First-principles data

[PET-OMat-S (machine-learned potential)] tetragonal Ta2Pd in P4/nmm: cell volume per atom = 17.2 Å³ per atom
[r²SCAN+rVV10] tetragonal YNi2Ge2 in P4/nmm: cell volume per atom = 15.6 Å³ per atom
[PET-OMat-S (machine-learned potential)] Nb4P2BN in P-6m2, 2 + 2 superlattice: cell volume per atom = 14.0 Å³ per atom
[PET-OMat-S (machine-learned potential)] Cd2ZnHgS4 in Pm, 1 + 1 superlattice: cell volume per atom = 24.8 Å³ per atom
[r²SCAN] tetragonal Pd2AgAl in P4/mmm: cell volume per atom = 15.1 Å³ per atom
[r²SCAN] orthorhombic Ta3Al in Cmcm: cell volume per atom = 17.4 Å³ per atom
[HSE06] Sr2MgZnN in P4/mmm: cell volume per atom = 24.3 Å³ per atom
[PET-OMat-S (machine-learned potential)] tetragonal Ti2CrWMn2 in P4mm, 1 + 1 superlattice: cell volume per atom = 13.5 Å³ per atom
[PET-MAD-S 1.6 (machine-learned potential)] InGa2P2Sb in Imm2: cell volume per atom = 24.4 Å³ per atom
[r²SCAN] tetragonal ordered KBr0.5Cl0.5 in P4/nmm, 2 + 2 superlattice: cell volume per atom = 33.7 Å³ per atom
[r²SCAN] Rh6IrPt in P4/nmm, 2 + 2 superlattice: cell volume per atom = 14.0 Å³ per atom
[SevenNet-l3i5 (machine-learned potential)] rhombohedral KErO2 in R-3m: cell volume per atom = 16.1 Å³ per atom [expt.: volume 15.78 Å³/atom (diffraction)]
[PBEsol] orthorhombic IrGeP in Pmn21: cell volume per atom = 15.7 Å³ per atom
[HSE06] monoclinic ZnGePSb in Cc: cell volume per atom = 23.9 Å³ per atom
[r²SCAN+SOC] tetragonal NbMoWAl in P4/mmm, 2 + 2 superlattice: cell volume per atom = 16.0 Å³ per atom
[MACE-MPA-0 (machine-learned potential)] rhombohedral V4Cr in R-3m: cell volume per atom = 12.9 Å³ per atom
[r²SCAN] tetragonal Y6Ru4ZnCd in P4/mmm, 1 + 1 superlattice: cell volume per atom = 21.2 Å³ per atom
[PET-OMAD-S (machine-learned potential)] hexagonal Hf2AgN in P63/mmc: cell volume per atom = 15.6 Å³ per atom
[PET-OMat-S (machine-learned potential)] tetragonal NbFe2Pt in P4/mmm: cell volume per atom = 14.0 Å³ per atom
[SevenNet-0 (machine-learned potential)] HfFeZn2Ag2 in Imm2, 1 + 1 superlattice: cell volume per atom = 16.8 Å³ per atom
[MACE-MPA-0 (machine-learned potential)] trigonal Ag2AlGaO4 in P-3m1, 1 + 1 superlattice: cell volume per atom = 12.0 Å³ per atom
[r²SCAN] orthorhombic FeReAu2Ga4 in Pmm2, 1 + 1 superlattice (remark: doubtful): cell volume per atom = 15.8 Å³ per atom
[TPSS] trigonal PdAu in P-3m1, 3 + 3 superlattice: cell volume per atom = 16.2 Å³ per atom
[PET-MAD-S 1.6 (machine-learned potential)] monoclinic YScTa2Ir4Sb4 in P21, 2 + 2 superlattice: cell volume per atom = 21.0 Å³ per atom